DFT results

When zinc-blende cobalt(II) oxide is calculated with r²SCAN+U+rVV10, the calculated energy gap is 1.41 eV.
When orthorhombic distrontium rhodate (Sr2RhO4) (Cmce, orthorhombic) is calculated with r2SCAN, the O2 release energy is 3.30 eV per molecule and the weight fraction released as O2 in the first step is 1.6 %.
We ran r2SCAN on cubic potassium zinc fluoride and found that its ΔEf is -2.84 eV per atom.
We ran PBE on cubic strontium fluoride (Fm-3m, cubic) and found that its ΔEf is -3.93 eV per atom. Measurements on SrF2 (Fm-3m) find a formation enthalpy of -1215 kJ/mol (298 K).
We ran PBE on simple cubic antimony and found that its volume is 30.1 A^3/atom. In experiments on it, the volume is 31.55 Å³/atom (diffraction).
We ran r²SCANh on tetragonal H4Na2Pt (I4/mmm, tetragonal) and found that its volume is 12.8 A^3/atom. Experimentally, H4Na2Pt (I4/mmm) has a volume of 13.49 Å³/atom (diffraction).
When cubic LiMgSr2 (Pm-3m, cubic) is calculated with r2SCAN, the volume is 38.0 A^3/atom.
We ran r2SCAN on Gd7Pt6Bi7 (R3) and found that its mass density is 11.74 g/cm^3, its formation energy with respect to competing phases is 21 meV/atom, its E_coh per atom is 5.01 eV per atom and its DOS at the Fermi level is 0.00 per eV per atom.
When tetragonal InNaPo2 (I-42d, tetragonal) is calculated with r²SCAN+rVV10, the volume is 40.0 A^3/atom.
When monoclinic BaO4SrTi (P21, monoclinic) is calculated with HSE06, the calculated smallest valence-to-conduction band separation at the same k-point is 5.18 eV.
When trigonal AlCoLi2O4 (P-3m1, trigonal) is calculated with r2SCAN, the mass density is 4.16 g/cm^3, the formation energy with respect to competing phases is 48 meV/atom and the E_coh per atom is 5.17 eV per atom.
When monoclinic Ag2F12Mn3 (C2, monoclinic) is calculated with PBE, the ΔEf is -2.04 eV per atom.